DFT results

crystal & symmetry & system & theory & result & lab value \\
\hline
AlSbO4 & Cmmm & - & hybrid DFT (HSE06) & frequency of the highest optical mode at Γ in the computed cell 827.6 cm-1 & - \\
rhombohedral Se & R-3 & at 4 GPa & GLLB-SC & calculated minimum direct energy gap 1.931 eV & Se (P3221) at ambient pressure: smallest direct gap 1.95 eV (at an unstated temperature) \\